First-principles data

HSE06@PBE predicts that In2Ga3AlN6 (Cm) (+3% biaxial strain in the (001) plane, other dimensions held) has a theoretical band gap of 1.85 eV. PBEsol predicts that Cu2CoSnSe4 (I-42m) (+2.4% biaxial strain in the (110) plane, other dimensions held) has a theoretical band gap of 0.00 eV. r²SCAN predicts that ordered Sn₀.₂₅Ge₀.₅Si₀.₂₅ (Cm) (-1.5% uniaxial strain along [100]) (remark: doubtful: so small a gap may close between the k-points) has a theoretical band gap of 0.08 eV. PBEsol gives Al₂Si₂Sr (P3̄m1) (at 2 GPa) a theoretical band gap of 0.00 eV. GW (G₀W₀@PBE) gives BN (Fmm2) a theoretical band gap of 5.00 eV. Measurements on BN (hexagonal, P63/mmc) find a band gap of 5.97 eV (single crystal). PBEsol predicts that Zn4GeSiO8 (I-4) has a theoretical band gap of 2.29 eV. revTPSS gives Ge₅Si₉ (Cm) (+3.6% shear strain between [001] and [010]) (remark: doubtful: the k-points may have missed a band edge, or a crossing of bands) a theoretical band gap of 0.33 eV. BLYP gives Pb2SSe (P4/mmm) a theoretical band gap of 0.62 eV. As measured, PbS0.5Se0.5 (alloy, Fm-3m) has a band gap of 0.33 eV (300 K). HSE06@PBE predicts that aluminium oxide (Pnnm) has a theoretical band gap of 5.14 eV. In the lab, Al2O3 (phase not stated) shows a band gap of 8.86 eV (perpendicular). PBE gives double perovskite Cs2CuBiCl6 (Fm-3m) (at 8 GPa) a theoretical band gap of 0.88 eV. r²SCAN predicts that wurtzite CuCl (P63mc) (+3% biaxial strain in the (0001) plane, other dimensions held) has a theoretical band gap of 0.94 eV. As measured, unstrained CuCl (γ) has a band gap of 3.4 eV (direct). PBEsol gives ordered Hf₀.₇₅Zr₀.₂₅N (I4/mmm) (-1.2% biaxial strain in the (110) plane) a theoretical band gap of 0.00 eV. HSE06 gives BiNb (I4₁md) (+0.8% biaxial strain in the (001) plane) (remark: doubtful: the step to a band edge, which was taken from another method's bands, may not hold here) a theoretical band gap of 0.00 eV. PBEsol predicts that Ba2PbSn3O9 (P4/mmm) (+1% uniaxial strain along [100]) has a theoretical band gap of 0.70 eV. PBE gives CGeMn₂Y (Cmcm) (spins alternating (100) planes) a theoretical band gap of 0.00 eV. r²SCAN predicts that ordered Ge₀.₅Si₀.₅O₂ (Cmmm) has a theoretical band gap of 4.06 eV.